Sc$_{2}$ZrCoCu$_{2}$Al$_{3}$ [Amm2, No. 38], neutral Zr vacancy, simulation box of 36 atoms by r2SCAN -> electronic density of states near the Fermi level (within about 0.4 eV) 0.771 states/eV per atom
Co$_{4}$Se$_{5}$S$_{3}$ [R3, No. 146] by PBEsol -> electronic density of states near the Fermi level (within about 0.4 eV) 0.722 states/eV per atom, excess enthalpy over a mechanical mixture of Pa$\bar{3}$ CoS$_{2}$ and Pa$\bar{3}$ CoSe$_{2}$ 17.93 meV atom⁻¹
ScRh4Ga3 [R-3m], neutral Sc-on-Rh antisite (14-fold site), 32-atom cell by SCAN+rVV10 -> electronic density of states near the Fermi level (within about 0.4 eV) 0.354 states/eV per atom
TiSnTaS6 [Cm], neutral S vacancy (next to 1 Ta and 2 Ti), 27-atom cell by r2SCAN -> electronic density of states near the Fermi level (within about 0.4 eV) 0.370 states/eV per atom
Nb$_{7}$Rh [R$\bar{3}$m, No. 166], neutral Rh vacancy, simulation box of 32 atoms by HSE06 -> electronic density of states near the Fermi level (within about 0.4 eV) 0.776 states/eV per atom
La$_{3}$InO$_{3}$ [C2/m, No. 12] by LDA (remark: doubtful) -> electronic density of states near the Fermi level (within about 0.4 eV) 0.285 states/eV per atom
gamma′-Ni$_{3}$Al [Pm$\bar{3}$m, No. 221] by AM05 -> electronic density of states near the Fermi level (within about 0.4 eV) 1.010 states/eV per atom, near-E$_{F}$ spin polarization -22.49 %, largest local spin magnetic moment μ$_{spin}$ 0.225 μ_B; vs experimental value: ordered moment 0.075 μB (cubic Cu3Au type (L1_2), for Ni, magnetisation)
Ta$_{3}$Nb$_{2}$C$_{5}$ [Immm, No. 71], neutral C vacancy (site 1 of 3), simulation box of 50 atoms by HSE06 -> electronic density of states near the Fermi level (within about 0.4 eV) 0.286 states/eV per atom
Ba3SbO6 [R-3], Bi substituting for Sb, 1 in 4 by r2SCAN-L -> electronic density of states near the Fermi level (within about 0.4 eV) 0.869 states/eV per atom
Na$_{3}$AuIn$_{2}$ [Fd$\bar{3}$m, No. 227], neutral In interstitial, simulation box of 24 atoms by LDA -> electronic density of states near the Fermi level (within about 0.4 eV) 0.338 states/eV per atom
Zr$_{4}$NbZn$_{3}$ [P4/mmm, No. 123], Na substitutional on Zr (next to 4 Nb, 4 Zn and 6 Zr), doped with 25% sodium by PBEsol -> electronic density of states near the Fermi level (within about 0.4 eV) 0.854 states/eV per atom
CaTi$_{4}$O$_{8}$ [R$\bar{3}$m, No. 166], N substitutional on O (site 2 of 2), doped with 12.5% nitrogen by LDA -> electronic density of states near the Fermi level (within about 0.4 eV) 0.414 states/eV per atom
Mg$_{2}$Sc$_{3}$Hf [P4/mmm, No. 123], Cu substitutional on Mg, on 1 of 8 sublattice sites by LDA -> electronic density of states near the Fermi level (within about 0.4 eV) 1.185 states/eV per atom
InB$_{3}$N$_{3}$P [Amm2, No. 38] by vdW-DF-cx (remark: doubtful) -> electronic density of states near the Fermi level (within about 0.4 eV) 0.194 states/eV per atom
Ti2V2GeSi [P4mm], W substituting for V, 1 in 8 by MS1 -> electronic density of states near the Fermi level (within about 0.4 eV) 0.538 states/eV per atom
MgLa$_{12}$Al$_{3}$ [P4/mmm, No. 123] by HSE06 -> electronic density of states near the Fermi level (within about 0.4 eV) 1.014 states/eV per atom
HfZrTiNi$_{4}$As$_{4}$ [Pm, No. 6], Ta substitutional on Ti, on 1 of 4 sublattice sites by r2SCAN+SOC -> electronic density of states near the Fermi level (within about 0.4 eV) 0.392 states/eV per atom
V5Al4 [I4/mmm], Ti substituting for V (next to 6 Al and 6 V), 1 in 15 by r2SCAN -> electronic density of states near the Fermi level (within about 0.4 eV) 0.636 states/eV per atom
Rh$_{3}$NiGa$_{2}$ [P4/mmm, No. 123], Pb substitutional on Ga, on 1 of 8 sublattice sites by r2SCAN -> electronic density of states near the Fermi level (within about 0.4 eV) 0.547 states/eV per atom, near-E$_{F}$ spin polarization -43.27 %, total spin moment per cell 6.401 μ_B, largest local spin magnetic moment μ$_{spin}$ 0.973 μ_B
Ti$_{5}$Se$_{4}$ [I4/m, No. 87], Ta substitutional on Ti (12-fold site), on 1 of 15 sublattice sites by r2SCAN+SOC -> electronic density of states near the Fermi level (within about 0.4 eV) 0.685 states/eV per atom
Ta2Pd9Ni [P4/mmm], neutral Ni vacancy, 48-atom cell by PBEsol -> electronic density of states near the Fermi level (within about 0.4 eV) 0.592 states/eV per atom, near-E$_{F}$ spin polarization -21.56 %, largest local spin magnetic moment μ$_{spin}$ 0.817 μ_B
Ni3Ti-type TiPt$_{3}$, Zn substitutional on Pt (site 2 of 2), on 1 of 24 sublattice sites by HSE06 -> electronic density of states near the Fermi level (within about 0.4 eV) 0.315 states/eV per atom
Co$_{2}$ZnGe [P4/mmm, No. 123] by r2SCAN (remark: doubtful: the cells may be in different spin or electronic states, so their differences needn't come from the stated change) -> electronic density of states near the Fermi level (within about 0.4 eV) 0.573 states/eV per atom
La$_{2}$Ir [P$\bar{3}$m1, No. 164] by r2SCAN+D3(BJ) -> electronic density of states near the Fermi level (within about 0.4 eV) 0.825 states/eV per atom
Ti$_{2}$NbRh$_{3}$ [P4/mmm, No. 123], neutral Rh vacancy (14-fold site), simulation box of 24 atoms by r2SCAN+SOC -> electronic density of states near the Fermi level (within about 0.4 eV) 0.759 states/eV per atom
Ge$_{3}$C$_{2}$ [I$\bar{4}$m2, No. 119] by r2SCAN -> electronic density of states near the Fermi level (within about 0.4 eV) 0.075 states/eV per atom
SrAuP [Immm, No. 71] by HSE06 (remark: doubtful) -> electronic density of states near the Fermi level (within about 0.4 eV) 0.072 states/eV per atom
K$_{3}$TiNb$_{2}$O$_{9}$ [P$\bar{3}$m1, No. 164], neutral Nb vacancy, simulation box of 30 atoms by r2SCAN+D3(BJ) -> electronic density of states near the Fermi level (within about 0.4 eV) 0.351 states/eV per atom
Sc2Pt4AlSi3 [P-4m2] by r2SCAN+SOC -> electronic density of states near the Fermi level (within about 0.4 eV) 0.477 states/eV per atom
Ti$_{7}$VSi$_{8}$ [Pmmm, No. 47] by HSE06 -> electronic density of states near the Fermi level (within about 0.4 eV) 0.434 states/eV per atom
V$_{2}$Pd$_{8}$As [P$\bar{1}$, No. 2], Au substitutional on Pd (next to 1 As), on 1 of 24 sublattice sites by HSE06 -> electronic density of states near the Fermi level (within about 0.4 eV) 0.379 states/eV per atom
Hf2GaAl3 [R-3m], neutral Al-on-Ga antisite, 24-atom cell by r2SCAN+SOC -> electronic density of states near the Fermi level (within about 0.4 eV) 0.315 states/eV per atom